DFT results

formula & symmetry & case & experiment & theory & remark & result \\
\hline
rutile SnO$_{2}$ & - & - & volume = 11.92 Å³/atom (diffraction) & r²SCAN+D3(BJ)-ATM & - & atomic volume 12.0 Å³ per atom \\
Zn$_{3}$In$_{2}$Ca & P4/mmm, No. 123 & - & - & DFT-r2SCAN & - & atomic volume 21.4 Å³ per atom \\
Zn$_{3}$Mg$_{3}$S$_{2}$Se$_{4}$ & Cm, No. 8 & - & - & DFT-r2SCAN & - & ρ 3.850 g/cc; average nearest-neighbor distance 2.420 Å; lattice constant a 14.93 Å; cell parameter along the b axis 4.044 Å; unit-cell parameter c 9.605 Å; angle β between the conventional lattice vectors a and c 105.2 ° \\
AlMo$_{3}$Zr$_{2}$ & R$\bar{3}$m, No. 166 & at the lattice parameters of Zr$_{2}$V$_{3}$Al & - & DFT-PBEsol & - & ρ(300 K) 16.1 μΩ·cm \\
Al$_{2}$Ni & Fm$\bar{3}$m, No. 225 & - & - & r²SCAN+rVV10 & - & atomic volume 14.9 Å³ per atom \\
L12 Rh$_{3}$V & - & - & - & DFT-HSE06 & - & average DOS within approximately ±0.4 eV of the Fermi level 0.422 states/eV per atom; highest Gamma-point phonon wavenumber of the calculated cell 297.9 1/cm \\
Cd$_{2}$Zn$_{2}$OTe$_{3}$ & C2, No. 5 & - & - & MACE-MPA-0 (machine-learned potential) & - & modulus of rigidity (Hill average) 17.34 GPa; Hill-averaged Young's modulus 46.47 GPa; ν$_{H}$ 0.340; v$_{L}$ (polycrystal) 3.499 km/s; v$_{t}$ (polycrystal) 1.722 km/s; elastic-constant Debye temperature T$_{D}$ 192.4 K \\
TiW$_{4}$Ta$_{2}$ & R$\bar{3}$m, No. 166 & - & - & DFT-PBEsol & - & average DOS within approximately ±0.2 eV of the Fermi level 0.980 states/eV per atom; modulus of rigidity (Hill average) 84.33 GPa; Hill-averaged Young's modulus 227.7 GPa; elastic constant C$_{11}$ 361.0 GPa; elastic constant C$_{12}$ 196.2 GPa; elastic constant C$_{13}$ 194.8 GPa \\
AlInAu$_{2}$S$_{2}$Se$_{2}$ & P1, No. 1 & - & - & DFT-r2SCAN & - & conduction-band effective mass 0.68 m0 \\
HgCd$_{2}$Mg$_{2}$Se$_{5}$ & Imm2, No. 44 & - & - & DFT-r2SCAN & - & ε$_{s}$ 10.3 \\
CdAu5Al & P4/mmm & - & - & PET-OMat-S (machine-learned potential) & - & modulus of rigidity (Hill average) 23.10 GPa; Hill-averaged Young's modulus 64.65 GPa; elastic constant C$_{11}$ 134.2 GPa; elastic constant C$_{12}$ 82.89 GPa; elastic constant C$_{13}$ 97.37 GPa; elastic constant C$_{33}$ 146.4 GPa \\
MgSrGe & Pnma, No. 62 & - & - & DFT-r2SCAN & - & highest Gamma-point phonon wavenumber of the calculated cell 252.2 1/cm \\
MoSrF$_{6}$ & P312, No. 149 & - & - & BLYP & - & highest spin moment of any atom 1.064 Bohr magnetons \\
MoZr$_{5}$ & C2/m, No. 12 & - & - & PET-OMat-S (machine-learned potential) & - & modulus of rigidity (Hill average) 24.69 GPa; Hill-averaged Young's modulus 67.53 GPa; ν$_{H}$ 0.367; v$_{L}$ (polycrystal) 4.105 km/s; v$_{t}$ (polycrystal) 1.879 km/s; elastic-constant Debye temperature T$_{D}$ 225.5 K \\
GaInN$_{2}$ & P3m1, No. 156 & - & In0.5Ga0.5N (alloy, wurtzite, P63mc): band gap = 1.75 eV (film, 295 K, optical absorption) & r²SCANh & - & theoretical E$_{gap}$ 1.36 eV \\
Ba2CuAgGe6 & Amm2 & - & - & DFT (LDA) & - & heat of formation -0.44 eV per atom \\
AlB$_{2}$N$_{3}$ & P$\bar{4}$m2, No. 115 & - & - & OFR2 & - & atomic volume 7.3 Å³ per atom \\
ZnCu$_{2}$I$_{2}$Cl$_{2}$ & Cmm2, No. 35 & - & - & DFT-PBEsol & - & heat of formation -0.60 eV per atom \\
Ti$_{2}$MgCaO$_{6}$ & R3, No. 146 & - & - & revTPSS & doubtful: it includes the strain energy of another functional's geometry & excess enthalpy over a mechanical mixture of R$\bar{3}$ MgTiO$_{3}$ and R$\bar{3}$ CaTiO$_{3}$ 6.886 meV per atom \\
Al$_{5}$P$_{3}$Sb$_{2}$ & R3m, No. 160 & biaxial ε$_{∥}$ = -3%, (10$\bar{1}$0) plane & - & HLE17 & - & theoretical E$_{gap}$ 0.80 eV \\
MoZrS$_{4}$ & Pmmn, No. 59 & - & - & PBEsol+DMFT & - & theoretical E$_{gap}$ 0.00 eV \\
AlInSTe & Pm, No. 6 & biaxial ε$_{∥}$ = +0.5%, (001) plane & - & DFT-HSE06 & - & theoretical E$_{gap}$ 1.37 eV \\
hexagonal perovskite MgCsCl$_{3}$ & - & - & - & SevenNet-l3i5 (machine-learned potential) & - & atomic volume 30.0 Å³ per atom \\
monoclinic Cu$_{2}$SiS$_{3}$ & Cc, No. 9 & +1.8% [010]/[100] shear strain & - & DFT-PBEsol & without LO-TO splitting & highest optical phonon frequency at Γ 542 1/cm \\
Al$_{4}$GaAs$_{2}$N$_{3}$ & C2, No. 5 & at the lattice parameters of GaAl$_{4}$P$_{2}$N$_{3}$ & - & HISS+SOC & - & theoretical E$_{gap}$ 2.06 eV \\
SrCa2F6 & P-31m & +1.6% biaxial strain in the (0001) plane, other dimensions held & - & PET-OMat-S (machine-learned potential) & without LO-TO splitting & highest optical phonon frequency at Γ 356 1/cm \\
SnSiGe$_{2}$ & C2/m, No. 12 & - & - & vdW-DF3-opt1 & - & heat of formation 0.06 eV per atom \\
Tl$_{2}$ZnSiP$_{4}$ & I$\bar{4}$2m, No. 121 & - & - & DFT-HSE06 & - & lowest zone-centre optic mode frequency (negative when imaginary) 57.57 1/cm \\
Ba5AsP7 & Cm & on the lattice of Ca5AsP7 & - & evGW0@r²SCAN & - & theoretical minimum direct band gap 0.794 eV \\
HgAt$_{2}$ & P4$_{2}$/nmc, No. 137 & - & - & HSE06+D3 & - & lowest zone-centre optic mode frequency (negative when imaginary) 13.67 1/cm \\
SrGaAlS4 & P4/nbm & - & - & DFT-PBEsol & - & elastic-constant Debye temperature T$_{D}$ 315.6 K \\
PdSe & P4$_{2}$/mmc, No. 131 & at p = 3 GPa & PdSe (P42/mbc) at ambient pressure: volume = 19.50 Å³/atom (153 K, diffraction) & PET-OMat-S (machine-learned potential) & - & atomic volume 21.5 Å³ per atom \\